Computed values

DFT (LDA) predicts that Sn_Ga in ordered In0.5Ga0.5N (R3m, No. 160) (1 in 7) (remark: doubtful: it includes the strain energy of another functional's geometry) has a ΔE_sub of 1.54 eV.
DFT (PBEsol) predicts that the (110) surface plane of Mo2N2SbTa (P4mm, No. 99) (4.4 Å film) has a calculated E_gap of 0.00 eV.
DFT (PBEsol) predicts that a two-dimensional crystal of ordered ZrTe0.5Se1.5 has a work function Φ of 5.05 eV.
Experimentally, AsFe2 (P4/nmm) has a = 3.634, c = 5.985 Å (Cu2Sb type). DFT (PBE) predicts that Cu2Sb-type AsFe2 has a cell length a of 3.687 Å, a cell parameter along the c axis of 5.790 Å, a density ρ of 7.874 g/cm³, a mean NN distance of 2.413 Å and a shortest interatomic distance of 2.403 Å.
DFT (LDA) gives Sb_Si in orthorhombic PtSi (6.25% Sb) a mean density of states in a window of roughly ±0.4 eV centred on E_F of 0.261 states/eV per atom.
r2SCAN+D3(BJ) gives a two-dimensional crystal of SSeW (Cm, No. 8) (2 layers) a directionally averaged hole effective mass (harmonic mean) of 1.077 m_e.
DFT (r2SCAN) predicts that Ga_Ge in Ge-I (1 in 32) has a cell length a of 5.676 Å, a mean distance between the dopant and its 4 nearest neighbours of 2.435 Å and a relative change in volume per atom of 0.036 %.
rev-vdW-DF2 predicts that a sheet of GeIn2Te4 (R3m) (1 layer) (remark: doubtful) has a work function Φ of 5.32 eV.
DFT (PBE) predicts that the (100) surface plane of Ge2Si4W3 (C2/m, No. 12) (12.0 Å film) has a work function Φ of 4.49 eV.
DFT (r2SCAN) predicts that H_i^× in ordered AlAs0.875Sb0.125 (Pm, No. 6) (32-atom cell, from the pure elements) has an E_f of 1.99 eV.
vdW-DF-cx predicts that La5Y3O8H8 (P-4m2) (remark: doubtful: it includes the strain energy of another functional's geometry) has an E_mix (ref. LaOH and YOH, both P4/nmm) of 19.77 meV atom⁻¹.
DFT (PBEsol) predicts that Mn_W (site 1 of 2) in O18TlW6 (P6mm, No. 183) (1 in 6) has a mean density of states in a window of roughly ±0.4 eV centred on E_F of 0.129 states/eV per atom, a spin polarization near the Fermi level of 93.90 %, a total spin magnetic moment of the cell of 2.001 μ_B and a largest local magnetic moment (spin contribution) of 1.665 μ_B.
PBE+rVV10L predicts that the (001) surface plane of AgTi2 (I4/mmm, No. 139) (5.9 Å film) (remark: doubtful: it includes the strain energy of another functional's geometry) has a surface energy γ of 2.89 J/m2.
DFT (LDA) gives the (100) surface plane of ordered Zr0.5Ti0.5Si (Pmn2_1, No. 31) (7.5 Å film) (remark: doubtful: it includes the strain energy of another functional's geometry) a surface energy γ of 2.16 J/m2.
DFT (PBE) predicts that the (110) surface plane of CuNiRu (I4mm, No. 107) (7.3 Å film) has a mean density of states in a window of roughly ±0.2 eV centred on E_F of 1.307 states/eV per atom, a spin polarization near the Fermi level of -2.81 % and a largest local magnetic moment (spin contribution) of 0.922 μ_B.
DFT (LDA) gives the (010) surface plane of MoTi (Cmmm, No. 65) (13.8 Å film) a mean NN distance of 2.613 Å, a film thickness (nucleus to nucleus) of 11.47 Å and a shortest interatomic distance of 2.611 Å.
DFT (PBE) gives the (001) surface plane of As2CoNi (Pnnm, No. 58) (5.4 Å film) a mean NN distance of 2.313 Å, a film thickness (nucleus to nucleus) of 3.647 Å and a shortest interatomic distance of 2.270 Å.
DFT (PBE) predicts that Va_As^× (site 2 of 2) in ordered AlAs0.5Sb0.5 (Cm, No. 8) (32-atom cell) has a mean outward relaxation of the nearest neighbours around the defect of -0.221 Å and a largest atomic shift in the host crystal of 0.828 Å.
SevenNet-0+D3(BJ) (machine-learned potential) gives Ga substituting for Sn in ZrSnS4 (P3m1) (1 in 4) a ΔE_sub of 0.14 eV.
MACE-MPA-0 (machine-learned potential) gives MgZnGe2O6 (R3) an average volume per atom of 10.2 Å^3/atom.
DFT (PBEsol) predicts that Va_O^× (3-fold site) in ordered Sn0.5Si0.5O2 (Cmmm, No. 65) (24-atom cell, from the pure elements) has an E_f of 3.86 eV.
DFT (r2SCAN) gives Nb_Ti (site 3 of 3) in ordered Hf0.25Ti0.75Si (Pm, No. 6) (16.7% Nb) a mean density of states in a window of roughly ±0.4 eV centred on E_F of 0.356 states/eV per atom.
When SSiZr (P4/nmm) is measured, the volume is 16.95 Å³/atom (diffraction). DFT (r2SCAN) predicts that SSiZr (P4/nmm, No. 129) has an average volume per atom of 17.1 Å^3/atom.
DFT (PBEsol) gives a neutral Si vacancy (site 5 of 6) in Ge2Si3 (Imm2) (30-atom cell) a mean outward relaxation of the nearest neighbours around the defect of -0.234 Å and a largest atomic shift in the host crystal of 0.248 Å.